First-principles data

Task: estimate the PET-OMat-S (machine-learned potential) result for Ge5SSeTe3 in Cm.
Answer: volume 26 Å³/atom

Q: What does RPBE give for Y2Se2Te in I-4m2?
A: The volume is 35 Å³/atom.

Task: estimate the DFT-PBEsol result for CoAgAl2 in P4/mmm (+1% uniaxial strain along [001]).
Answer: volume 14 Å³/atom

Task: estimate the PET-OMat-S (machine-learned potential) result for CuSiN2 in I-42d (pressurized to 2.5 GPa).
Answer: volume 10 Å³/atom

Task: estimate the Stillinger-Weber (force field) result for ordered Cd0.5Zn0.5Se in I-42d.
Answer: volume 25 Å³/atom

Q: What does PET-OMat-S (machine-learned potential) give for Nb2TiCN2 in I4mm (under uniaxial strain of +1.6% in the [001] direction)?
A: The volume is 11 Å³/atom.

Q: What does PET-MAD-S 1.6 (machine-learned potential) give for Ag6GaAlF12 in R-3m?
A: The volume is 14 Å³/atom.

Task: estimate the DFT-PBEsol result for FeF2 in P42/mnm.
Answer: volume 12 Å³/atom
Experimentally, it has a volume of 12.17 Å³/atom (diffraction).

Task: estimate the DFT-PBEsol result for barium calcium lead oxide (BaCa2PbO) in P4/mmm.
Answer: volume 26 Å³/atom

Q: What does DFT (LDA) give for Ni3Pb2S2 in R-3m (+3% biaxial strain in the (0001) plane)?
A: The volume is 17 Å³/atom.
As measured, unstrained Ni3Pb2S2 (R-3m) has a volume of 17.51 Å³/atom (diffraction).

Task: estimate the DFT-PBEsol result for RuAs in Pnma.
Answer: volume 15 Å³/atom

Task: estimate the PET-OMAD-S (machine-learned potential) result for Ga2InB2P5 in I-4m2 (+0.5% isotropic strain within the (001) plane).
Answer: volume 17 Å³/atom